First-principles data

With vdW-DF2, we obtain for the Mn-Li compound MnLi₃ (space group P4/mmm) a DOS within ~0.4 eV of EF of 0.780 states/eV per atom and a max. atomic spin moment ms of 4.022 Bohr magnetons.

With DFT (PBE), we obtain for NaFe₄Sb₁₂ (sodium iron antimonide) (space group Im3̄) a DOS within ~0.4 eV of EF of 0.632 states/eV per atom, a spin polarisation near the Fermi level of -68.46 % and a max. atomic spin moment ms of 0.830 Bohr magnetons. Experiment gives it an ordered moment of 0.25 μB (for Fe).

Calculations on antiperovskite Fe₃GaC (AFM, alternating (111) planes) with DFT (PBEsol) yield a DOS within ~0.4 eV of EF of 1.056 states/eV per atom, a max. atomic spin moment ms of 1.112 Bohr magnetons and an E − EFM (reference started ferromagnetic) of 32.42 meV per Fe atom.

Calculations on Ti₈C₅ (titanium carbide) (space group R3̄m) ((0001)-plane biaxial strain: -1.5%) with DFT (LDA) yield a DOS within ~0.4 eV of EF of 0.514 states/eV per atom.

With DFT (PBEsol), we obtain for Li₂TaO₂ (lithium tantalum oxide) (space group C2/m) a DOS within ~0.4 eV of EF of 0.171 states/eV per atom.

With DFT (r2SCAN), we obtain for MoSTe (space group F4̄3m) (in the SnSTe lattice) (remark: doubtful) a DOS within ~0.4 eV of EF of 0.830 states/eV per atom.

Calculations on Hf2Ti5IrSi8 (space group Pm) with r²SCAN+SOC yield a DOS within ~0.4 eV of EF of 0.450 states/eV per atom.

With DFT (LDA), we obtain for Pb₃Si₄Ge₇ (space group Cm) a DOS within ~0.4 eV of EF of 0.124 states/eV per atom.